Ba2ZrSnO6 (Fm-3m), neutral Sn vacancy, 40-atom cell by GGA-PBEsol (remark: doubtful: the moment doesn't fit the electron count, so bands are partly filled on this k-mesh) -> total spin magnetic moment of the cell 3.333 Bohr magnetons, maximum local spin moment 0.400 Bohr magnetons
CoNiB (Ima2) by SevenNet-l3i5 (machine-learned potential) -> softest optical mode frequency at q = 0 (negative if unstable) 125.8 cm-1
NiW (P4/mmm), (110) surface, 11.2 Å film by GGA-PBEsol -> surface energy 3.07 J m⁻²
GaAl5N6 (gallium aluminum nitride) (P31m) by WC (remark: doubtful: it includes the strain energy of another functional's geometry) -> ΔHf -1.50 eV atom⁻¹
antimony(III) phosphate(010) surface (P21/m), 14.6 Å film by MACE-MPA-0 (machine-learned potential) (remark: doubtful) -> surface energy 0.12 J m⁻²
MnP-type PdSi (Pnma), neutral Si vacancy, 32-atom cell, Pd-rich by GGA-PBE -> defect formation enthalpy ΔHf -0.32 eV
magnesium germanium arsenide(010) surface (Pna21), 8.4 Å film by PBEsol+D3 (remark: doubtful: it includes the strain energy of another functional's geometry) -> surface energy 0.70 J m⁻²
CdZnAl4O8 (cadmium zinc aluminum oxide) (F-43m) by GGA-PBE -> unit-cell parameter a 8.337 Å
RuIrGe2 (Pmn21), (010) surface, 11.8 Å film by GGA-PBE -> DOS near EF (about ±0.2 eV) 0.558 states/eV per atom
ordered In0.5Al0.5N(11-20) surface (R3m), 6.6 Å film by GGA-PBEsol -> conduction band minimum below the vacuum level 4.33 eV
molybdenum phosphide (P63/mmc), substitutional C on the P site, 25% C by GGA-PBEsol -> unit-cell parameter a 3.101 Å, length of lattice vector c 12.55 Å, mean distance between the dopant and its 6 nearest neighbours 2.256 Å, relative change in volume per atom -7.540 %
ordered Mo0.25W0.75S2 (Imm2), neutral vacancy on the S sublattice (site 2 of 4), 24-atom cell, from the pure elements by MACE-MPA-0+D3(BJ) (machine-learned potential) -> defect formation enthalpy ΔHf 3.48 eV
Sr4Bi3 intermetallic (I-43d) by GGA-PBEsol (remark: doubtful) -> DOS near EF (about ±0.4 eV) 0.534 states/eV per atom
ZnCdSi2Bi4 (I-4) by r²SCAN+SOC -> DOS near EF (about ±0.4 eV) 0.099 states/eV per atom
delta-molybdenum mononitride (P63mc), substitutional S on the N site (site 2 of 2), 1 in 16 by GGA-PBEsol -> unit-cell parameter a 5.726 Å, length of lattice vector c 5.673 Å, mean distance between the dopant and its 6 nearest neighbours 2.348 Å, relative change in volume per atom 2.764 %
Bi2SO5 (Aem2) by PBE+D3(BJ) -> calculated largest gap near EF 2.754 eV, calculated HOMO-LUMO gap 2.754 eV
Cs3K3ZnSe4 (cesium potassium zinc selenide) (P63mc) by GGA-PBE -> density ρ 3.587 g/cm³, average nearest-neighbor distance ⟨dNN⟩ 3.033 Å, unit-cell parameter a 10.96 Å, length of lattice vector c 7.989 Å, K–neighbour distance averaged over the 9 closest atoms 3.710 Å, Cs–neighbour distance averaged over the 9 closest atoms 3.820 Å
ScYAlN3 (scandium yttrium aluminum nitride) (Cc) by PET-OMAD-S (machine-learned potential) -> ΔHf -1.63 eV atom⁻¹
NiO (Fm-3m), (001) surface, 8.4 Å film by GGA-PBE (remark: not the ground state) -> DOS near EF (about ±0.2 eV) 0.549 states/eV per atom, DOS spin polarization near EF -2.15 %, maximum local spin moment 1.479 Bohr magnetons
InAl2N3 (indium aluminum nitride) (Cmc21), substitutional C on the N site (3-fold site), 16.7% C by GGA-PBE -> total spin magnetic moment of the cell 1 Bohr magnetons, maximum local spin moment 0.347 Bohr magnetons
MoW3Se3S3Te2 (Pm) by r²SCAN+D3(BJ) -> conduction-band effective mass 0.68 m_0
marcasite FeTe2 (Pnnm), (110) surface, 11.9 Å film by GGA-PBEsol (remark: doubtful) -> surface energy 1.08 J m⁻²
Nowotny–Juza lithium zinc nitride by GGA-PBEsol -> calculated band-gap energy 0.68 eV; vs measured: band gap 1.91 eV (at an unstated temperature)
YbSi (ytterbium silicide) (Cmcm), (001) facet, 7.7 Å film by GGA-PBEsol -> DOS near EF (about ±0.2 eV) 0.546 states/eV per atom